Calculated properties

PET-OMat-S (machine-learned potential) predicts that Heusler Co2FeGe has a polycrystalline longitudinal elastic wave velocity v_l of 5.388 km/s, a polycrystalline transverse sound velocity of 2.694 km/s and a θ_D from elastic constants of 395.3 K.
When Cu3AsS4 (Pmn21) is measured, a = 7.413, b = 6.44, c = 6.158 Å (diffraction, on the paper's own axes) and the density is 4.4 g/cm³ (enargite, X-ray cell). r2SCAN meta-GGA predicts that orthorhombic Cu3AsS4 has an a of 7.374 Å, a unit-cell edge length b of 6.404 Å, a c-axis length of 6.125 Å, a density of 4.522 g/cm3 and an avg. NN distance r_NN of 2.254 Å.
DFT-LDA predicts that TiNbO4 in I-4m2, #119 has a magnetic moment per atom of 0.09 μB/atom.
DD-RSH-CAM gives C6H6I2N2O in P-1 a theoretical VBM–CBM gap of 4.12 eV.
rVV10 gives C6H10INO2 in P-1 (remark: doubtful: the cell isn't fully relaxed) a heat of formation of -0.37 eV atom⁻¹.
r2SCAN meta-GGA gives Ca2SnPbAsP in P4mm, #99 (biaxially strained by +3% in the (001) plane, cell otherwise fixed) a theoretical VBM–CBM gap of 0.00 eV.
r2SCAN meta-GGA gives NbCo2 in P63/mmc, #194 (-4.5% equibiaxial strain in (10-10)) (remark: doubtful) an energy relative to the unstrained structure of 41.16 meV atom⁻¹ and an average in-plane normal stress (+ tensile, − compressive) of -12.37 GPa.
DFT (PBEsol) predicts that YSO in Cm has a heat of formation of -2.35 eV atom⁻¹.
PET-OMat-S (machine-learned potential) predicts that MnHfSb2 in P-3m1 has a B_0 of 78 GPa.
MACE-MPA-0 (machine-learned potential) gives Ca2LaIn9 in I4/mmm, #139 (I4/mmm ordering, 67% unlike pairs) a heat of formation of -0.38 eV atom⁻¹.
GAM gives Zr2IrNi in Amm2, #38 (remark: doubtful: it relaxed to a cell whose proportions differ from the given one's by over 8%) an average volume per atom of 17.8 Å^3/atom.
r2SCAN meta-GGA predicts that PbSrPBr in R3m, #160 has a m_h* (harmonic average over directions) of 0.837 m0.